With optB88-vdW, we obtain for SrAl2HfO6 (space group P4/mmm) (remark: doubtful: it includes the strain energy of another functional's geometry) a formation energy of -3.3 eV per atom. With r2SCAN, we obtain for ordered Cd0.875Hg0.125Se (space group P3m1) an electron effective mass m* of 0.07 m_0. Calculations on TiFeCoNi (space group Pmm2) with MACE-MPA-0 (machine-learned potential) yield a formation energy of -0.2 eV per atom. With GFN1-xTB (tight binding), we obtain for ordered Si2.5Ge0.5N4 (space group Pm) (uniaxial [100] strain of -0.75%) an electron effective mass m* of 0.70 m_0. With PET-OMat-S (machine-learned potential), we obtain for ordered Ga0.5Al0.5Sb0.25As0.75 (space group Amm2) (uniaxial [010] strain of -0.75%) a cell volume per atom of 25 Å³ per atom. With r2SCAN, we obtain for tungsten monophosphide (WP) (space group P6_3mc) a density of states within about 0.2 eV of the Fermi energy of 0.609 states/eV per atom. Calculations on HfNbO4 (space group I41/amd) (+1.5% biaxial strain in the (100) plane, other dimensions held) with PET-OMAD-S (machine-learned potential) yield an energy relative to the unstrained structure of 9.187 meV per atom and an average in-plane normal stress (+ tensile, − compressive) of 9.204 GPa. With PBE0, we obtain for ordered Mg0.5Zn0.5O (space group P3m1) (uniaxial ε_[11-20] = +3%, ε⊥ = 0) a calculated energy gap of 4.1 eV. In the lab, Mg0.5Zn0.5O (alloy, P63mc) shows a band gap of 4.5 eV (film). With PBE+rVV10L, we obtain for a sheet of WReS4 (+2% in-plane uniaxial strain perpendicular to the shortest lattice vector) a calculated energy gap of 0.0 eV. Calculations on a sheet of BiAsSe2Te (strained -1% along both in-plane axes) with PBE yield an electron effective mass m* of 0.09 m_0. Calculations on ordered Ba0.5Sr0.5ZrO3 (space group Pmm2) (+1.5% biaxial (001) strain at constant perpendicular cell length) with LAK (remark: doubtful) yield a harmonic mean of the directional hole effective masses of 1.431 m_0. With PBEsol, we obtain for PbHf3Se8 (space group Cmmm) (uniaxial [010] strain of -0.75%) an a-axis lattice constant of 8.976 Å, a b lattice parameter of 9.021 Å, a c lattice constant of 7.894 Å, a ρ of 7.140 g/cm³, a mean nearest-neighbour distance of 2.616 Å and a shortest Hf–neighbor distance in the first coordination shell of 2.571 Å. With PBE+D3, we obtain for Ag2Cu2Cl3Br (space group Pmm2) a calculated energy gap of 0.0 eV. With MACE-MPA-0 (machine-learned potential), we obtain for ordered Na0.25Li1.75O (space group R-3m) a cell volume per atom of 14 Å³ per atom. With PBE+D3(BJ), we obtain for ordered In0.5Ga0.5Se (space group P-3m1) ((0001) plane strained biaxially by +1.2%) an a-axis lattice constant of 3.940 Å, a c lattice constant of 16.29 Å, a ρ of 5.192 g/cm³, a mean nearest-neighbour distance of 2.582 Å, a shortest Ga–neighbor distance in the first coordination shell of 2.532 Å and a largest Ga–ligand distance in the first coordination shell of 2.626 Å. Calculations on IrCoCu2Al4 (space group Cmm2) with PBE yield an a-axis lattice constant of 5.068 Å, a b lattice parameter of 8.035 Å, a c lattice constant of 5.155 Å, a ρ of 7.691 g/cm³, a mean nearest-neighbour distance of 2.530 Å and a shortest Co–neighbor distance in the first coordination shell of 2.528 Å. Calculations on Pd3NiGe4 (space group Pm) (under an applied pressure of 7.5 GPa) with RPBE yield a cell volume per atom of 15 Å³ per atom. With PET-OMat-S (machine-learned potential), we obtain for Na6MnO4 (space group P63mc) an incompressibility of 49 GPa. With RPBE, we obtain for rock-salt InAs (space group Fm-3m) a cell volume per atom of 24 Å³ per atom. In experiments on InAs (F-43m), the volume is 27.79 Å³/atom (diffraction). With EAM (force field), we obtain for Fe2CoPt (space group R3m) a lowest optical phonon frequency at Γ (imaginary shown as negative) of 61.33 cm-1. With PBE, we obtain for C2SiN4 (space group Cc) an a-axis lattice constant of 5.936 Å, a b lattice parameter of 8.738 Å, a c lattice constant of 4.882 Å, a ρ of 3.394 g/cm³, a mean nearest-neighbour distance of 1.451 Å and a cell angle beta (conventional cell) of 123.3 deg. Calculations on Cu2ZnHfSe4 (space group I-42m) (under an applied pressure of 4 GPa) with PET-OMat-S (machine-learned potential) yield a cell volume per atom of 22 Å³ per atom. With PBE, we obtain for ZnCdSSe (space group Pm) (+1% uniaxial strain along [010]) an electron effective mass m* of 0.10 m_0. With PBE, we obtain for L11 CuNi a density of states within about 0.2 eV of the Fermi energy of 0.861 states/eV per atom and an average vF of 3.477 10⁵ m/s.